DFT results

- ordered Sc$_{0.75}$In$_{0.25}$N(0 1 0) slab in C2/m, 8.1 Å thick: GGA-PBE EA 3.33 eV
- Hf2Al3 in Fdd2, neutral Al interstitial, 30-atom cell: r2SCAN meta-GGA density of states within about 0.4 eV of the Fermi energy 0.393 states/eV per atom
- GeSi$_{2}$ in P3m1, substitutional In on the Ge site (In$_\text{Ge}$) (site 2 of 2), 1-in-8 replacement: r2SCAN meta-GGA (remark: doubtful) M$_{tot}$ per cell 0.220 μB, largest local magnetic moment (spin contribution) 0.017 μB
- ordered Hf$_{0.5}$Ti$_{0.5}$NCl in Pmm2: PBE+D3(BJ) unit-cell parameter a 3.376 angstrom, cell length b 4.042 angstrom, unit cell dimension c 7.864 angstrom
- BaNi$_{2}$As$_{2}$(0 0 1) slab in C2/m, 11.7 Å thick: GGA-PBE density of states within about 0.2 eV of the Fermi energy 0.677 states/eV per atom
- WMo3O12 in Amm2: r2SCAN+rVV10 (remark: doubtful) electron band mass 0.28 m₀
- tantalum pentoxide(0 1 0) slab in Cmmm, 19.5 Å thick: GGA-PBEsol EA 4.72 eV; vs experiment: Ta2O5 (phase not stated): electron affinity 3.3 eV
- C1 N2 Ta2 W1 in Pm, monoclinic: GGA-PBE cell volume per atom 10.7 A^3/atom
- Ti$_{3}$MoSi$_{8}$ in C222, neutral Si vacancy defect (v$_\text{Si}$) (next to 5 Si and 5 Ti), 36 atoms per supercell: GGA-PBE density of states within about 0.4 eV of the Fermi energy 0.391 states/eV per atom
- ordered Ga$_{0.25}$Al$_{0.75}$N(11$\bar{2}$0) slab in P3m1, 4.7 Å thick: PBE+D3 EA 3.66 eV
- CsSr$_{2}$AsCl$_{2}$ in P$\bar{6}$m2, neutral As vacancy defect (v$_\text{As}$), 24 atoms per supercell, pure elements as reference: GGA-PBEsol formation energy E$_{f}$ 3.21 eV
- cerium monotelluride in Pm$\bar{3}$m: DFT-LDA cell volume per atom 26.5 A^3/atom; vs experiment: CeTe (Fm-3m): volume 31.95 Å³/atom (diffraction)
- WPCl, neutral P on the Cl site (P$_\text{Cl}$) in a sheet, 36 atoms per supercell: GGA-PBEsol largest local magnetic moment (spin contribution) 0.092 μB
- ordered Ga$_{0.6}$Al$_{0.4}$P(11$\bar{2}$0) slab in R3m, 3.9 Å thick: GGA-PBEsol calculated E$_{g}$ 1.91 eV
- ordered Cd$_{0.2}$Zn$_{0.8}$Se(1 0 0) slab in I$\bar{4}$m2, 6.1 Å thick: GGA-PBEsol surface energy σ 0.42 J/m^2
- γ′-Cu$_{3}$Al(1 0 0) slab, 6.3 Å thick: GGA-PBEsol surface energy σ 1.55 J/m^2
- Pb$_{2}$SnS$_{2}$Se(11$\bar{2}$0) slab in P3m1, 6.4 Å thick: GGA-PBE IP 4.38 eV
- PbF4 in I4/mmm, neutral Pb vacancy, 25-atom cell, Pb-rich: r2SCAN+rVV10 (remark: doubtful: it includes the strain energy of another functional's geometry) formation energy E$_{f}$ 13.00 eV
- BaCd$_{2}$Sb$_{2}$(10$\bar{1}$1) slab in P$\bar{3}$m1, 3.7 Å thick: DFT-LDA calculated minimum direct band gap 1.100 eV
- chalcopyrite-type LiPN$_{2}$(1 1 0) slab, 4.8 Å thick: PBE+D3(BJ) EA 2.85 eV
- 2H-aluminum phosphide(11$\bar{2}$0) slab, 11.7 Å thick: DFT-LDA (remark: doubtful: it includes the strain energy of another functional's geometry) surface energy σ 0.99 J/m^2
- Sc2InAl2N5 in R-3m, Ga substituting for Al, 1 in 8: GGA-PBE unit-cell parameter a 3.112 angstrom, unit cell dimension c 38.14 angstrom, average of the 6 shortest interatomic distances from the doping site 2.158 angstrom, relative variation of the volume per atom 0.626 %
- Pb$_{3}$GeSi$_{3}$C$_{5}$ in P3m1, neutral Si vacancy defect (v$_\text{Si}$) (site 3 of 3), 36 atoms per supercell: GGA-PBE (remark: doubtful) M$_{tot}$ per cell 0.180 μB, largest local magnetic moment (spin contribution) 0.015 μB
- BiSb$_{3}$Se$_{2}$Te$_{4}$ in Pm, nanosheet, 2L: DFT-LDA (remark: doubtful) IP 4.83 eV